Computed values

In the lab, CaMg2Sb2 (P-3m1) shows a = 4.66, c = 7.58 Å (CaAl2Si2 type, trigonal, literature diffraction) and a density of 3.95 g/cm³ (Al2CaSi2 type, direct density measurement). We ran r²SCAN on trigonal CaMg2Sb2 (P-3m1, no. 164) and found that its cell length a is 4.662 angstrom, its unit cell dimension c is 7.578 angstrom, its mass per unit volume is 3.868 g/cm3, its average nearest-neighbor distance is 2.933 angstrom and its mean Ca–neighbor distance (6 nearest neighbors) is 3.276 angstrom.

We ran r²SCAN on orthorhombic Ta2CSi (Pmc2_1, no. 26) and found that its room-temperature resistivity is 62 μΩ·cm.

When Mn4N (ε, Pm-3m) at ambient pressure is measured, the saturation moment per atom is 0.23 μB (extrapolated to 0 K). We ran HSE03 on antiperovskite Mn4N (Pm-3m) (at 6 GPa) and found that its total magnetic moment per atom is 3.1 μB per atom.

When tetragonal Sr8CoIrAu2 (I4/mmm, no. 139) is calculated with LDA (remark: doubtful: it includes the strain energy of another functional's geometry), the mixing enthalpy with respect to P4/mmm Sr4IrAu and P4/mmm Sr4CoAu is 0.393 meV atom⁻¹.

We ran rMS-RPBEl on orthorhombic FeMn3B2 (Fmm2, no. 42) (+2% (001) biaxial strain, out-of-plane dimension fixed) and found that its calculated band gap is 0.0 eV.

When hexagonal Hf2ZnN (P6_3/mmc, no. 194) (external pressure of 4.5 GPa) is calculated with rev-vdW-DF2, the D(E) averaged from about 0.2 eV below to about 0.2 eV above EF is 0.390 states/eV per atom.

When monoclinic La3BiS3 (C2/m, no. 12) is calculated with PBEsol, the lowest zone-centre optic mode frequency (negative when imaginary) is 28.30 cm-1.

Measurements on unstrained Li2O (antifluorite, Fm-3m) find a highest zone-centre phonon of 520 cm⁻¹ (powder, Raman spectroscopy). When cubic Li2O (Fm-3m, no. 225) (uniaxial strain ε = +3% along [001]) is calculated with rigid-ion Morse (force field) (remark: without LO-TO splitting), the highest optical phonon frequency at Γ is 558 cm-1.

We ran HSE06 on tetragonal Ni2In2SnSb (P-4m2, no. 115) and found that its E_f is -0.2 eV/atom.

We ran MACE-MPA-0 (machine-learned potential) on hexagonal Zr6HfAl (P-6m2, no. 187) (constrained to the Ti6HfAl lattice) and found that its lowest zone-centre optic mode frequency (negative when imaginary) is 48.15 cm-1.

When tetragonal Sr2AlNbO6 (I4/m, no. 87) is calculated with PBEsol, the effective mass of electrons is 0.88 mₑ.

When orthorhombic SrYCuS3 (Cmcm, no. 63) is calculated with r²SCAN, the calculated band gap is 1.6 eV.

When tetragonal Sr2IrH5 (I4mm, no. 107) is calculated with LDA (remark: without LO-TO splitting), the highest optical phonon frequency at Γ is 1971 cm-1.

When orthorhombic NbWCN (Amm2, no. 38) is calculated with HSE06, the calculated band gap is 0.0 eV.

When cubic BaAsO3 (Fm-3m, no. 225) is calculated with PBEsol, the harmonic average of the effective mass of holes over crystal directions is 0.626 mₑ, the GH is 81.08 GPa, the E_Hill is 205.9 GPa, the Poisson's ratio (Voigt–Reuss–Hill average) is 0.270 and the aggregate compressional wave velocity VP is 6.196 km/s.

When AlNb2W3 (P4/mmm) is calculated with HISS, the compression modulus is 246 GPa.

We ran optB88-vdW on tetragonal TiZn (P4/mmm, no. 123) and found that its ab-plane ρ × λ is 6.660 10⁻¹⁶ Ω m² and its out-of-plane (c-axis) ρλ product is 14.36 10⁻¹⁶ Ω m².

We ran PET-OMat-S (machine-learned potential) on trigonal InB3P2Sb2 (P3m1, no. 156) and found that its GH is 59.83 GPa, its E_Hill is 146.6 GPa, its elastic stiffness constant C11 is 159.1 GPa, its elastic stiffness constant C12 is 45.85 GPa, its elastic stiffness constant C13 is 42.85 GPa and its elastic stiffness constant C33 is 228.6 GPa.

Experiment gives LaAg (Pm-3m) a volume of 26.58 Å³/atom (diffraction). When orthorhombic LaAg (Cmcm, no. 63) is calculated with r²SCAN, the volume is 29 Å3/atom.

When L12 Ni3Sn (Pm-3m, no. 221) (uniaxial strain ε = +0.8% along [001]) is calculated with PBEsol, the D(E) averaged from about 0.2 eV below to about 0.2 eV above EF is 0.691 states/eV per atom, the mean carrier speed at the Fermi energy is 1.479 10⁵ m/s, the strain energy per atom is 0.429 meV atom⁻¹ and the axial stress under uniaxial loading (tensile positive) is 1.420 GPa.

We ran PET-OMat-S (machine-learned potential) on LaScZn2 (P4/mmm) and found that its volume is 22 Å3/atom.

When L10 PdCu (P4/mmm) is calculated with AM05 (remark: without LO-TO splitting), the highest optical phonon frequency at Γ is 225 cm-1.

We ran PBEsol on monoclinic In4AlSb3P2 (Cm, no. 8) and found that its volume is 29 Å3/atom.

We ran r²SCAN on rhombohedral Pb2HgSn2S5 (R-3m, no. 166) and found that its mass per unit volume is 6.839 g/cm3, its average nearest-neighbor distance is 2.895 angstrom, its cell length a is 4.135 angstrom, its unit cell dimension c is 49.81 angstrom and its mean bond length between the Hg site and its 6 nearest neighbours is 2.830 angstrom.

When Li4OBr2 (I4/mmm) (+2.25% uniaxial strain along [110], other dimensions held) is calculated with PBEsol, the calculated minimum direct energy gap is 4.644 eV.

When LaZr3 (P4/mmm) is calculated with HSE06, the E_f is 0.2 eV/atom.

We ran PET-MAD-S 1.6 (machine-learned potential) on orthorhombic CuBSSe (I2_12_12_1, no. 24) and found that its E_f is -0.3 eV/atom.

When Y2Rh2In (Immm) is calculated with PET-OMat-S (machine-learned potential) (remark: without LO-TO splitting), the highest optical phonon frequency at Γ is 187 cm-1.

We ran PBEsol on monoclinic BaSe2Te (Cc, no. 9) and found that its static k value is 18.

We ran PET-OMAD-S (machine-learned potential) on hexagonal SrAgAuAl3 (P6_3/mmc, no. 194) and found that its transverse wave speed cT in a polycrystalline solid is 2.552 km/s and its Debye temperature ΘD from the average sound velocity is 313.7 K.

When trigonal CaMg2AsP (P3m1, no. 156) (3/3 superlattice) is calculated with r²SCAN, the E_f is -1.1 eV/atom.

When monoclinic MgGaTlSe2Te2 (C2, no. 5) is calculated with LDA, the calculated minimum direct energy gap is 0.534 eV.